- LiNbO3-type O₃SnZn [R3c, #161]: HSE06 hybrid DFT ρ_calc 6.869 g/cm3, mean nearest-neighbour distance 2.006 Å, lattice constant a 5.264 Å, c-axis lattice parameter 14.03 Å, Zn–neighbour distance averaged over the 3 closest atoms 1.998 Å [expt.: a = 5.262, c = 14.003 Å (powder)]
- Ge₂S₂Se₈Sn₃ [P-3m1, #164], bismuth-for-sulfur substitution (Bi(S)), site fraction 1/6: rVV10 density of electronic states g(E) within roughly 0.4 eV on either side of the Fermi level 0.445 states/eV per atom
- IScTe, atomically thin sheet: HISS IP 6.0 eV
- Hf₂S₄Se₂Ta [P-3m1, #164], tellurium-for-sulfur substitution (Te(S)) (site 1 of 2), with 6.25% tellurium: DFT-LDA (remark: doubtful: the k-mesh, or the interpolation on it, may be too coarse) density of electronic states g(E) within roughly 0.4 eV on either side of the Fermi level 0.274 states/eV per atom
- Ca7MgC16 [Fmmm]: r2SCAN0 calculated band gap 4.2 eV
- BiCa₄ITe₂ (100) [I4/mmm, #139], film thickness 15.8 Å: DFT (PBEsol) IP 4.0 eV
- WMoRu4Ir2 [Amm2], neutral Ir vacancy, 32-atom cell, from the pure elements: DFT (PBEsol) defect formation enthalpy ΔH_f 3.8 eV
- AgPd [P-6m2, #187], neutral silver-on-palladium antisite (Ag(Pd)), 36-atom simulation cell: DFT (PBEsol) density of electronic states g(E) within roughly 0.4 eV on either side of the Fermi level 0.483 states/eV per atom
- Mg2PdO4 [Cmmm], Ir substituting for Pd, 1 in 4: r2SCAN meta-GGA net spin magnetic moment per cell 1 μB, maximum site-projected spin moment 0.573 μB
- GeIrPd (100) [P4/nmm, #129], film thickness 5.8 Å: MACE-MPA-0 (machine-learned potential) surface formation energy 1.5 J/m2
- Ba₂Cu₄O₈Y [Cmmm, #65], lithium-for-copper substitution (Li(Cu)) (site 1 of 2), with 12.5% lithium: r2SCAN meta-GGA lattice constant a 3.864 Å, b-axis length 26.93 Å, c-axis lattice parameter 3.834 Å, average distance from the dopant site to its 4 nearest neighbors 1.980 Å, atomic volume change ΔΩ/Ω_0 -0.816 %
- Rb2KTaNb2O9 [P3m1]: r2SCAN meta-GGA hole effective mass (harmonic mean over directions) 1.698 m_e, elastic constant C11 229.9 GPa, elastic constant C12 81.33 GPa, elastic constant C13 47.43 GPa, elastic constant C33 230.9 GPa, elastic constant C44 25.70 GPa